Calculated properties

Formula & Symmetry & System & Theory & Remark & Result & experiment \\
\hline
Pt4PdCu4 & I4/mmm & (100) surface, 8.0 Å film & PBEsol & - & work function 5.04 eV & - \\
Sr2MgAu & - & (110) film, about 8 Å thick (on the ordered crystal's own axes), with Cu for the outermost Au & PBEsol & - & work function 2.65 eV & - \\
hexagonal HfTaPd$_6$ & P6$_3$/mmc, hexagonal & neutral Pd-on-Ta antisite defect ($\mathrm{Pd_{Ta}}$), relative to the pure elements, supercell of 48 atoms & MS-B86bl & doubtful: it includes the strain energy of another functional's geometry & energy of formation 0.53 eV & - \\
tetragonal In$_3$Ga$_2$As$_2$Sb$_3$ & I-4m2, tetragonal & (100) face, film thickness 4.4 Å & SOGGA & doubtful: it includes the strain energy of another functional's geometry & γ$_{surf}$ 0.44 J/m2 & - \\
PdAuO2 & P63/mmc & neutral Pd vacancy, 32-atom cell & HISS & doubtful: the cells may be in different spin or electronic states, so their differences needn't come from the stated change & DOS near E$_F$ (about ±0.4 eV) 0.227 states/eV per atom & - \\
Pd4GaAl3 & R3 & neutral N interstitial, 32-atom cell & WC & - & DOS near E$_F$ (about ±0.4 eV) 0.237 states/eV per atom & - \\
auricupride (AuCu$_3$) & - & (311) face, film thickness 4.5 Å & PBEsol & - & work function 4.82 eV & - \\
tetragonal ordered ScP$_{0.5}$As$_{0.5}$ & P4/mmm, tetragonal & substitutional Se impurity at the As site ($\mathrm{Se_{As}}$), sublattice concentration 1/8 & r2SCAN-L & doubtful: it includes the strain energy of another functional's geometry & substitution energy E$_{sub}$ -1.02 eV & - \\
trigonal Mg$_3$Y$_3$IrZn$_2$ & P31m, trigonal & neutral C in an interstitial position ($\mathrm{C_{i}}$), supercell of 27 atoms & r2SCAN-L & - & DOS near E$_F$ (about ±0.4 eV) 0.797 states/eV per atom & - \\
monoclinic Mg$_2$MoWSe$_8$ & P2, monoclinic & - & BLYP & doubtful: it includes the strain energy of another functional's geometry & E$_{form}$ -0.48 eV/atom & - \\
rhombohedral Mg$_4$Zn$_3$ & R-3, rhombohedral & substitutional Ag impurity at the Mg site ($\mathrm{Ag_{Mg}}$) (next to 8 Mg and 6 Zn), sublattice concentration 1/16 & EV93 & - & DOS near E$_F$ (about ±0.4 eV) 0.292 states/eV per atom & - \\
orthorhombic BaCoSi$_2$ & Pmmn, orthorhombic & (100) face, film thickness 7.7 Å & r2SCAN & - & work function 2.84 eV & - \\
dysprosium iridium silicide DyIr2Si2 & I4/mmm, no. 139 & - & HSE12s & - & DOS near E$_F$ (about ±0.4 eV) 0.241 states/eV per atom; spin polarisation of the electronic states near the Fermi level 1.53 %; largest single-site spin moment (m$_{max}$) 5.070 Bohr magnetons & ordered moment 10 μB (for Dy, neutron diffraction and Mössbauer study) \\
monoclinic AgAlSSe & Cc, monoclinic & - & PBEsol & - & K$_0$ 66 GPa & - \\
monoclinic Hf$_4$S$_3$Se$_3$Te$_2$ & Cm, monoclinic & substitutional Cl impurity at the Se site ($\mathrm{Cl_{Se}}$) (site 2 of 3), sublattice concentration 1/6 & r2SCAN+D3(BJ) & - & cell parameter a 26.12 Å; length of lattice vector b 3.736 Å; unit cell dimension c 6.462 Å; average nearest-neighbor distance at the 3-coordinate dopant site 2.640 Å; change in average atomic volume -0.818 % & - \\
trigonal PdNi$_3$In$_6$ & P3m1, trigonal & (11-20) face, film thickness 6.6 Å & r2SCAN & doubtful & DOS near E$_F$ (about ±0.2 eV) 0.462 states/eV per atom & - \\
trigonal Sc$_3$Si$_5$ & P31m, trigonal & neutral Si-on-Sc antisite defect ($\mathrm{Si_{Sc}}$), supercell of 24 atoms & r2SCAN & - & average outward displacement of the defect's nearest neighbors -0.026 Å; largest displacement of a host atom 0.112 Å & - \\
tetragonal RhCu & P4/nmm, tetragonal & neutral missing Cu atom ($\mathrm{v_{Cu}}$), supercell of 32 atoms & PBEsol & - & DOS near E$_F$ (about ±0.4 eV) 1.023 states/eV per atom & - \\
tetragonal BaPd$_4$BiP$_2$ & P4/mmm, tetragonal & - & HISS & - & DOS near E$_F$ (about ±0.4 eV) 0.436 states/eV per atom & - \\
CaTaNO2 & I4/mcm & (100) surface, 8.1 Å film & HSE06 & - & CBM depth below vacuum 2.94 eV & - \\
orthorhombic MgSc$_3$In & Cmcm, orthorhombic & (010) face, film thickness 10.3 Å & r2SCAN & - & average nearest-neighbor distance 3.042 Å; slab thickness d between the centres of the outermost atoms 7.772 Å; shortest interatomic contact 3.029 Å & - \\
tetragonal RuAl$_8$ & I4/mmm, tetragonal & - & r2SCAN+SOC & - & V/N 15.2 Å³ per atom & - \\
LaPd2Au & Pmma & (001) surface, 6.8 Å film & PBEsol & - & γ$_{surf}$ 1.11 J/m2 & - \\
Ti4TaV3N4 & I4mm & - & SevenNet-0 (machine-learned potential) & - & θ$_D$ from elastic constants 511.5 K & - \\